With GGA-PBEsol, we obtain for Ag₄O₅Te (P1̄) ((010) in-plane biaxial strain of +1%) a lattice constant a of 6.075 Å, a cell length b of 6.234 Å, a lattice parameter c of 8.522 Å, a density of 7.606 g/cm^3, a nearest-neighbor distance averaged over all atoms of 2.060 Å and a shortest Ag–X distance (X in the first shell) of 2.078 Å. Calculations on ordered PbS₀.₇₅Se₀.₂₅ (R3̄m) ((0001) in-plane biaxial strain of -3%) with GGA-PBEsol yield a lattice constant a of 4.079 Å, a lattice parameter c of 42.55 Å, a density of 8.158 g/cm^3, a nearest-neighbor distance averaged over all atoms of 2.938 Å, a shortest Se–X distance (X in the first shell) of 3.008 Å and a first-shell Se bond distance (max.) of 3.008 Å. Calculations on cubic potassium hexabromorhenate ((111) in-plane biaxial strain of +1%) with GGA-PBE (remark: not the ground state) yield a lattice constant a of 10.69 Å, a density of 4.040 g/cm^3, a nearest-neighbor distance averaged over all atoms of 2.801 Å, a shortest K–X distance (X in the first shell) of 3.742 Å, a first-shell K bond distance (max.) of 3.805 Å and a relative change in the (111) interplanar spacing of -0.694 %. In experiments on unstrained K2ReBr6 (J1_1 type, Fm-3m), the density is 4.4 g/cm³ (X-ray density). In experiments on unstrained K2ReBr6 (K2PtCl6 type, Fm-3m), a = 10.387 Å (X-ray powder diffraction). Calculations on cubic lanthanum oxide ((111) in-plane biaxial strain of +0.8%) with r²SCAN yield a lattice constant a of 11.41 Å, a density of 5.825 g/cm^3, a nearest-neighbor distance averaged over all atoms of 2.422 Å, a shortest La–X distance (X in the first shell) of 2.413 Å, a first-shell La bond distance (max.) of 2.513 Å and a relative change in the (111) interplanar spacing of -0.745 %. Measurements on unstrained La2O3 (cubic, Ia-3) find a = 11.329 Å (powder, 298 K, minority phase in V-Fe-Ti-Cr-La alloy, 3 at% La, XRD Rietveld refinement) and a density of 5.898 g/cm³. With GGA-PBE, we obtain for cerussite (lead carbonate) ((001) in-plane biaxial strain of +1%) a lattice constant a of 6.345 Å, a cell length b of 5.289 Å, a lattice parameter c of 8.476 Å, a density of 6.239 g/cm^3, a nearest-neighbor distance averaged over all atoms of 1.560 Å and a shortest Pb–X distance (X in the first shell) of 2.590 Å. As measured, PbCO3 (Pnma) has a = 6.147, b = 5.183, c = 8.499 Å (diffraction, on the paper's own axes). As measured, unstrained PbCO3 (cerussite, Pnma) has a density of 6.5 g/cm³ (approximate value). With GGA-PBE, we obtain for N₂O₃Ti₃ (Cmc2₁) ((001) in-plane biaxial strain of +0.8%) a lattice constant a of 3.787 Å, a cell length b of 9.999 Å, a lattice parameter c of 9.985 Å, a density of 3.858 g/cm^3, a nearest-neighbor distance averaged over all atoms of 1.938 Å and a shortest O–X distance (X in the first shell) of 1.922 Å. With GGA-PBEsol, we obtain for Ag₂Co₅Cu (P3m1) a lattice constant a of 2.583 Å, a lattice parameter c of 16.89 Å, a density of 9.766 g/cm^3, a nearest-neighbor distance averaged over all atoms of 2.478 Å, a shortest Co–X distance (X in the first shell) of 2.390 Å and a first-shell Co bond distance (max.) of 2.743 Å. With GGA-PBEsol, we obtain for L12 Pt3Zn (Pm-3m) a lattice constant a of 3.876 Å, a density of 18.56 g/cm^3 and a nearest-neighbor distance averaged over all atoms of 2.740 Å. Measurements on it find a = 3.89 Å (L1_2, stable below about 800 C). Calculations on FeHO₂ (Pmn2₁) with GGA-PBEsol yield a lattice constant a of 2.778 Å, a cell length b of 4.203 Å, a lattice parameter c of 4.694 Å, a density of 5.385 g/cm^3 and a nearest-neighbor distance averaged over all atoms of 1.353 Å. In experiments on FeHO2 (goethite, Pnma), the density is 4.2 g/cm³ (specific gravity of mineral). Calculations on O₆Sr₂TeV (R3̄m) with PBE+U yield a lattice constant a of 5.809 Å and a lattice parameter c of 28.88 Å. Calculations on SSeW (Cm) ((100) in-plane biaxial strain of +0.8%) with PBE+D3(BJ) yield a lattice constant a of 25.53 Å, a cell length b of 3.242 Å, a lattice parameter c of 5.612 Å, a density of 8.644 g/cm^3, a nearest-neighbor distance averaged over all atoms of 2.454 Å and a shortest W–X distance (X in the first shell) of 2.408 Å. With GGA-PBE, we obtain for In3PAs2 (P3m1) (-1.5% biaxial strain in the (0001) plane) a lattice constant a of 4.246 Å, a lattice parameter c of 10.66 Å, a density of 5.240 g/cm^3, a nearest-neighbor distance averaged over all atoms of 2.607 Å, a shortest P–X distance (X in the first shell) of 2.577 Å and a first-shell P bond distance (max.) of 2.591 Å. With GGA-PBE, we obtain for Co₇Ga₁₆Hf₆ (Fm3̄m) a lattice constant a of 12.03 Å. With GGA-PBE, we obtain for CuAu-ordered InGaP2 (P-4m2) (-2% biaxial strain in the (001) plane) a lattice constant a of 3.961 Å, a lattice parameter c of 5.870 Å, a density of 4.444 g/cm^3, a nearest-neighbor distance averaged over all atoms of 2.430 Å, a shortest P–X distance (X in the first shell) of 2.394 Å and a first-shell P bond distance (max.) of 2.540 Å. Calculations on GeN₄SiSn (P2₁/m) ((001) in-plane biaxial strain of -2%) with LDA yield a lattice constant a of 7.927 Å, a cell length b of 3.039 Å, a lattice parameter c of 8.275 Å, a density of 5.228 g/cm^3, a nearest-neighbor distance averaged over all atoms of 1.789 Å and a shortest Sn–X distance (X in the first shell) of 1.971 Å. With GGA-PBEsol, we obtain for CGe₃Si₄ (P4̄3m) ((111) in-plane biaxial strain of +2%) a lattice constant a of 5.289 Å, a density of 3.843 g/cm^3, a nearest-neighbor distance averaged over all atoms of 2.156 Å, a shortest Ge–X distance (X in the first shell) of 2.368 Å, a first-shell Ge bond distance (max.) of 2.399 Å and a relative change in the (111) interplanar spacing of -0.873 %.